chalcopyrite magnesium silicon arsenide
functional: G0W0 from r2SCAN
min. E_g^dir (G0W0, r2SCAN start): 2.09 eV
E_g,dir − E_g (G0W0 on r2SCAN): 0.00 eV
measured: optical gap 1.83 eV (at an unstated temperature)

hexagonal AlKO4Ti (P63)
functional: G0W0 from r2SCAN
min. E_g^dir (G0W0, r2SCAN start): 7.72 eV
E_g,dir − E_g (G0W0 on r2SCAN): 0.00 eV